Computed values

BeCd5S4Te2 [P3m1] by MACE-MPA-0 (machine-learned potential) → average volume per atom 27.3 Å³ per atom
ZnCdSbN3 [Cm] by DFT (PBEsol) (remark: doubtful: two programs disagree under PBEsol) → 589 nm refractive index 2.683, extinction coefficient at 193 nm 1.335
In4Al3Sb7 [R3m], R3m order with 43% unlike pairs by DFT (PBEsol) → enthalpy of formation -0.08 eV/atom
MnIrCoSn [F-43m] by DFT (r2SCAN) → elastic modulus C12 157.7 GPa, elastic modulus C44 109.4 GPa, largest local magnetic moment (spin contribution) 3.738 Bohr magnetons, Poisson's ratio from the Hill-averaged bulk and shear moduli 0.326, isotropic aggregate V_P 4.822 km/s, transverse sound velocity v_t of the polycrystalline aggregate 2.451 km/s
MnCo2Si [Fm-3m], on the lattice of MnRh2Si by SevenNet-0 (machine-learned potential) → compression modulus 114 GPa
CuAgGa2Se4 [P1] by r²SCAN0 → calculated band gap 0.89 eV
AuHg2InS4 [Pmn21] by DFT (r2SCAN) → conduction-band effective mass 0.31 m_0
Fe4Pt [I4/m], spins up-up-down by PBEsol+SOC → net magnetic moment μ 0.44 μ_B/atom
GaB4N2P3 [R3m] by SOGGA (remark: doubtful: it includes the strain energy of another functional's geometry) → enthalpy of formation -0.24 eV/atom
rhombohedral S [R-3] by r²SCAN+D3(BJ) → median energy of optical transitions 5.992 eV
La3RuGa2Zn3 [P-62m] by DFT (r2SCAN) → elastic modulus C33 110.6 GPa, elastic modulus C44 44.73 GPa, Poisson's ratio from the Hill-averaged bulk and shear moduli 0.288, isotropic aggregate V_P 3.611 km/s, Debye temperature Θ_D from the average sound velocity 233.6 K
FeTaTe3 [P21/m], no spin by DFT-LDA → density of electronic states g(E) within roughly 0.2 eV on either side of the Fermi level 0.765 states/eV per atom
SnTe [Pnma] by DFT (r2SCAN) → average volume per atom 33.0 Å³ per atom; vs measured: SnTe (Fm-3m): volume 31.55 Å³/atom (diffraction)
KInTe [Cmcm] by DFT (PBEsol) → frequency of the lowest Γ-point optical mode (negative values denote imaginary frequencies) 42.33 cm^-1
In2Al3N3P2 [R3m] by DFT (PBEsol) → density of electronic states g(E) within roughly 0.2 eV on either side of the Fermi level 0.093 states/eV per atom
BSe [Fm-3m] by rev-vdW-DF2 → isotropic aggregate V_P 6.278 km/s, transverse sound velocity v_t of the polycrystalline aggregate 3.784 km/s, Debye temperature Θ_D from the average sound velocity 528.8 K